First-principles data

compound  space group  functional  result  experimental value
spinel cobalt orthotitanate  #227  r2SCAN+U+rVV10  density 5.10 g/cm³; energy above competing phases 31 meV/atom  density = 5.07 g/cm³ (spinel, X-ray density)
KCuTe  #139  GGA-PBE  density 3.00 g/cm³; energy above competing phases 116 meV/atom; cohesive energy 2.75 eV/atom  -
AuCl3  P21/c  r2SCAN+D4  volume 26.5 Å³ per atom  volume = 26.81 Å³/atom (diffraction)
lanthanum nickel carbide  #9  r2SCAN meta-GGA  net moment 0.00 μB per atom  -